Formula  Space group  Case  measured  Method  Remark  Result
Li2HfWO6  R3  +4.5% shear strain between [0001] and [1-100]  -  PBE  doubtful  electron effective mass 1.13 m₀
α-SnO  -  -1.5% biaxial strain in the (001) plane  -  LDA  without LO-TO splitting  maximum zone-center phonon frequency (no LO-TO splitting) 497 cm^-1
NaBaSnBiO6  F-43m  -  -  r2SCAN  doubtful  N(E) within ~0.2 eV of E_F 0.093 states/eV per atom
HfZrTi2O8  P-4m2  -  -  SevenNet-l3i5 (machine-learned potential)  -  mean atomic volume 10.8 Å3/atom
calcite-type MnCO3  -  -1.5% biaxial strain in the (10-10) plane  -  r2SCAN  doubtful  m_h* (harmonic average over directions) 3.652 m₀
Be  P6_3/mmc  -  -  PBE  -  N(E) within ~0.2 eV of E_F 0.059 states/eV per atom; Drude plasma energy ħω_p averaged over directions 5.655 eV; free-carrier plasma energy in the ab plane 6.056 eV; c-axis Drude plasma frequency 4.752 eV; orientationally averaged ρλ figure of merit 19.41 10⁻¹⁶ Ω m²; bulk resistivity × MFP, basal plane 17.31 10⁻¹⁶ Ω m²
TiSnSe2Te2  -  sheet  -  rev-vdW-DF2  -  calculated bandgap energy 0.00 eV
KAs  P2_12_12_1  at 3 GPa  KAs (P212121) at ambient pressure: volume 31.13 Å³/atom (293 K, diffraction)  PBEsol  -  mean atomic volume 27.0 Å3/atom
TaTiRu3Co3  P4mm  -3% biaxial strain in the (001) plane  -  PBEsol  -  mean atomic volume 12.4 Å3/atom
KLaTi2O6  Pmm2  -  -  PBE  -  mean atomic volume 12.3 Å3/atom
OsFe2Pt  P4/mmm  -  -  PBE  doubtful: it includes the strain energy of another functional's geometry  heat of formation 0.04 eV atom⁻¹
GaBO2Se  Cc  on the lattice of GaBO2Te  -  PBEsol  -  calculated E_g^dir 1.369 eV